## KNaAg2C4N4 (P2/m)
HSE06 results
calculated bandgap energy: 4.53 eV

## InPdMg5 (#123)
HSE06 results
remark: doubtful: it includes the strain energy of another functional's geometry
ΔH_f: -0.34 eV/atom

## HgCdMg2S2Se2 (#25), -1.5% (010) biaxial strain
r2SCAN results
lattice parameter a: 4.129 Å
length of lattice vector b: 8.542 Å
lattice parameter c: 5.773 Å
density: 4.761 g cm⁻³
average nearest-neighbor distance: 2.503 Å
d_min(Mg–first shell): 2.447 Å

## Sc4Ba3O9 (#148)
r2SCAN results
lowest zone-center optical phonon frequency (negative if imaginary): 60.95 cm-1
mean electronic dielectric constant ε_∞: 4.325
long-wavelength refractive index n_∞ averaged over polarisation directions: 2.080
n_e − n_o: 0.056

## Sr2Zn4AlGaGe2 (Amm2)
PBEsol results
remark: without LO-TO splitting
highest phonon wavenumber at q = 0 (without LO–TO splitting): 323 cm-1

## GaLa5 (#65)
PET-OMat-S (machine-learned potential) results
lowest zone-center optical phonon frequency (negative if imaginary): 37.58 cm-1

## ZnO (#156)
PBEsol results
mean atomic volume: 11.8 Å³/atom
expt.: ZnO (P63mc): volume = 11.90 Å³/atom (298 K, diffraction)

## zircon-type HfSiO4, at a pressure of 20 GPa
WC results
calculated bandgap energy: 5.62 eV
expt.: HfSiO4 (amorphous) at ambient pressure: band gap = 6.0 eV